Simulation summary

AgSr2As [Fm-3m] by r2SCAN meta-GGA -> volume 28.1 Å³/atom
Mg3SiO [Pm-3m] by r2SCAN meta-GGA (remark: without LO-TO splitting) -> top optical phonon 445 cm-1
HgNa2SiSSe3 [Cm] by PET-OMAD-S (machine-learned potential) -> bulk modulus 28 GPa
MnAg2AuS4 [I-42m] by r²SCAN+SOC -> density of states within about 0.4 eV of the Fermi level 0.414 states/eV per atom, largest spin moment on one atom 2.714 μB, largest orbital moment on one atom, in size 0.083 μB
Zn9Al2Ga [P-1] by HISS -> computed band gap 0.00 eV
NbO [R-3m] by r2SCAN meta-GGA (remark: without LO-TO splitting) -> top optical phonon 409 cm-1
Ti2SiSb3 [P-4m2] by r2SCAN meta-GGA -> lattice constant a 3.799 Å, lattice constant c 8.252 Å, density 6.820 g/cm³, mean distance to the nearest neighbour 2.801 Å
HfSr2O3F2 [P4/nmm] by HLE17 -> computed band gap 4.86 eV
Zr3N4 [R-3m], +1.6% (0001) biaxial strain, out-of-plane dimension fixed by r2SCAN meta-GGA -> energy relative to the unstrained cell 10.74 meV/atom, mean in-plane stress, positive in tension 8.775 GPa
GeHgS2 [P-3m1] by PET-OMAD-S (machine-learned potential) (remark: without LO-TO splitting) -> top optical phonon 392 cm-1
Ni4Cu3 [R3], on the lattice of Pt4Cu3 by r2SCAN meta-GGA -> lowest optical phonon at the zone centre (negative if imaginary) 64.82 cm⁻¹
SiSn [P-4m2] by DFT (PBEsol) -> energy of formation 0.15 eV/atom
Ga3AsSb2 [P63mc] by DFT (PBEsol) -> volume 26.6 Å³/atom
NaSbO2 [C2/c] by MGGAC -> hole mass (harmonic mean over directions) 0.977 m_e
Mg2CdZn3Te6 [P3m1] by MACE-MPA-0+D3(BJ) (machine-learned potential) -> energy of formation -0.50 eV/atom
B2Al4P5As [P3m1], +0.75% biaxial strain in the (0001) plane by r²SCANh -> volume 18.1 Å³/atom
Pd7Ti [Fm-3m], under biaxial strain of +1.5% in the (001) plane by PET-OMat-S (machine-learned potential) -> volume 15.4 Å³/atom
CuCeGe [P63/mmc], under biaxial strain of -1.6% in the (0001) plane by HSE06 hybrid DFT -> computed band gap 0.00 eV
2H-WS2 [P63/mmc], +0.75% [11-20] uniaxial strain by r²SCAN+D3(BJ) -> lowest optical phonon at the zone centre (negative if imaginary) 25.69 cm⁻¹, mean lattice thermal conductivity at 300 K 133.2 W/(m K), lattice thermal conductivity across the c axis at 300 K 198.1 W/(m K), lattice thermal conductivity along the c axis at 300 K 3.511 W/(m K), mean lattice thermal conductivity at 300 K with a single isotope of each element 185.3 W/(m K); vs experiment: unstrained WS2 (P63/mmc): thermal conductivity = 53 W/(m K) (bilayer), thermal conductivity = 124 W/(m K) (in the basal plane, 295 K), thermal conductivity = 2.9 W/(m K) (along c, 295 K, frequency-domain thermoreflectance)
Cu2CaBaSi2 [P-3m1] by r²SCAN+SOC -> density of states within about 0.2 eV of the Fermi level 0.648 states/eV per atom
Hf4RhZn [P4/mmm], +3% biaxial strain in the (001) plane by r²SCAN+SOC -> density of states within about 0.2 eV of the Fermi level 0.574 states/eV per atom, energy relative to the unstrained cell 20.52 meV/atom, mean in-plane stress, positive in tension 5.671 GPa
Ti4C2PS [P-6m2] by SevenNet-l3i5 (machine-learned potential) -> shear modulus (Hill average) 98.48 GPa, Young's modulus (Hill average) 248.0 GPa, elastic constant C11 269.6 GPa, elastic constant C12 88.77 GPa, elastic constant C13 137.1 GPa, elastic constant C33 294.1 GPa
NbSi2 [Cmcm], under biaxial strain of -1.2% in the (001) plane by r2SCAN meta-GGA -> computed band gap 0.00 eV; vs experiment: unstrained NbSi2 (P6222): band gap = 0 eV (a metal, no gap)
Ca4SiGe [R-3m] by r2SCAN meta-GGA -> volume 30.8 Å³/atom
AlNiP [F-43m] by DFT (PBEsol) -> volume 13.3 Å³/atom
MoW2GeC4 [P3m1], under biaxial strain of +0.5% in the (11-20) plane by r2SCAN meta-GGA -> strain normal to the (11-20) plane -0.549 %
FeSi-type RuSi [P213], under biaxial strain of +1.5% in the (001) plane by HSE06 hybrid DFT -> volume 13.0 Å³/atom
InPd2Ca2 [Immm] by optB88-vdW -> density of states within about 0.2 eV of the Fermi level 0.579 states/eV per atom
Cd2MgF6 [P-31m] by r2SCAN meta-GGA -> static permittivity 6.7
AgCu2PSe4 [I-42m] by HSE06 hybrid DFT -> computed band gap 1.41 eV
ZrZnAl2 [P4/mmm] by DFT (PBEsol) -> volume 16.5 Å³/atom
AlLaSi2 [P-3m1] by HSE06 hybrid DFT -> energy of formation -0.57 eV/atom